## barium metatantalate(100) surface (Pbam), 6.1 Å film
DFT-PBEsol results
ionization potential: 5.69 eV

## ZrTiNbN3 (Imm2), Vac_Zr[0], 30-atom cell, from the pure elements
PW91 results
remark: doubtful: it includes the strain energy of another functional's geometry
formation energy E_f: 2.10 eV

## GaAl2As3(100) surface (I-4m2), 10.0 Å film
DFT-PBEsol results
surface energy σ: 0.78 J m⁻²

## antimony telluride (Pnma)
PET-OMAD-S+D3(BJ) (machine-learned potential) results
V/N: 29.3 Å^3/atom
measured: Sb2Te3 (R-3m): volume = 31.97 Å³/atom (302 K, diffraction)

## ordered In0.8Ga0.2Sb0.2As0.8 (Imm2)
PBEsol+D3(BJ) results
mixing energy relative to In4GaSb5 and In4GaAs5 in the Imm2 structure: 1.199 meV atom⁻¹

## Sr2PbO4-type cadmium stannate
DFT-PBEsol results
calculated bandgap energy: 0.44 eV

## Ir2SbAsS2 (P21), Si_Sb, 1 in 4
DFT-PBEsol results
a-axis length: 5.870 Å
lattice parameter b: 5.872 Å
unit cell dimension c: 5.869 Å
average nearest-neighbor distance at the 4-coordinate dopant site: 2.398 Å
relative variation of the volume per atom: -2.011 %

## CaZn3O4(010) surface (Amm2), 7.8 Å film
PBEsol+D3(BJ) results
remark: doubtful: it includes the strain energy of another functional's geometry
surface energy σ: 2.60 J m⁻²